Simulation summary

InSc3O6 (R3, no. 146), -1% biaxial strain in the (0001) plane | PBE | (0001) out-of-plane strain 0.934 %
ScAlN2 (P-6m2, no. 187), +4.5% shear strain between [1-100] and [0001] | MACE-MPA-0 (machine-learned potential) | total energy per atom referenced to zero strain 10.82 meV atom⁻¹ | shearing stress (τ) 6.589 GPa
In2GaTe2Se (Immm, no. 71), at 2 GPa | r2SCAN | longest Se bond length in the first coordination shell 3.011 Å | relative volume change -3.590 %
HfVCo2Si2 (Pmc21, no. 26) | SevenNet-0 (machine-learned potential) | min. optical phonon freq. at Γ (imag. as negative) 91.15 cm-1
BaSrZr2O6 (Pmm2), +1.2% uniaxial strain along [001] | LDA | effective mass of electrons 0.57 m_0
InI, atomically thin sheet, +0.5% uniaxial strain in its plane, at right angles to a shortest lattice vector | PBE | total energy per atom referenced to zero strain 0.005 meV atom⁻¹ | 2D uniaxial stress σ (positive in tension) 0.038 N/m
Ga2Al3 (C2/m, no. 12), -1.2% biaxial strain in the (001) plane | PBE | mean atomic volume 17 Å³/atom
CuCd4As3 (P-6m2), at 0.5 GPa | PBEsol | cell parameter a 4.709 Å | lattice parameter c 8.745 Å | density ρ 7.299 g/cm³ | mean nearest-neighbour distance 2.723 Å | distance from arsenic to the closest atom in its first coordination shell 2.572 Å | longest As bond length in the first coordination shell 3.086 Å
Ge4SSe2Te (Pm), +3% uniaxial strain along [010] | rev-vdW-DF2 | longest Ge bond length in the first coordination shell 2.790 Å | mean lateral strain ε_lat -1.178 %
GeSi3O8 (C2) | PBEsol | effective mass of electrons 0.60 m_0
V2O5 (I4/mmm), at 2.5 GPa | r2SCAN | calculated energy band gap 0.0 eV [experimental value: V2O5 (orthorhombic layered (Pmmn)) at ambient pressure: optical gap 2.24 eV (optical transmission)]
B2 RuGa (Pm-3m), on the lattice of RuAl | rVV10 | near-Fermi-level density of states (DOS, window half-width ≈ 0.2 eV) 0.954 states/eV per atom | mean magnitude of the group velocity on the Fermi surface 4.555 10⁵ m/s
BAl2AsSb2 (Cm, no. 8) | PBEsol | average distance from the B site to its 4 nearest neighbors 2.267 Å
Ga2TeSe, atomically thin sheet | LDA (remark: doubtful) | E_vac − E_CBM 4.0 eV
Pb2SbVO6 (Amm2, no. 38), +1.5% biaxial strain in the (100) plane | AM05 | calculated energy band gap 1.5 eV
Zr2VIn2 (P4/mbm, no. 127) | PBE | cell parameter a 7.384 Å | lattice parameter c 4.028 Å
In4Ga3PAs6 (R3m) | r2SCAN | mean atomic volume 26 Å³/atom
Cd3HgS3Se (Pm, no. 6), +1.5% uniaxial strain along [001] | PBE+D3 | effective mass of electrons 0.08 m_0
Fe3ZnC (Pm-3m, no. 221) | WC | calculated energy band gap 0.0 eV
FeCo2NiB2 (Cm, no. 8) | PBEsol | magnetic moment 0.6 μB/atom
Sn (Pm-3m) | PBE | bulk modulus 47 GPa [experimental value: Sn (β, I41/amd): bulk modulus 58 GPa]
Cu2CoAl (P-3m1, no. 164) | PBEsol | magnetic moment 0.0 μB/atom
MgCdZnO3 (P-3m1, no. 164), +2% biaxial strain in the (11-20) plane | PBEsol | calculated minimum direct band gap 0.788 eV
WMoS4, atomically thin sheet, +1% biaxial strain in its plane | LDA | ionization potential 6.0 eV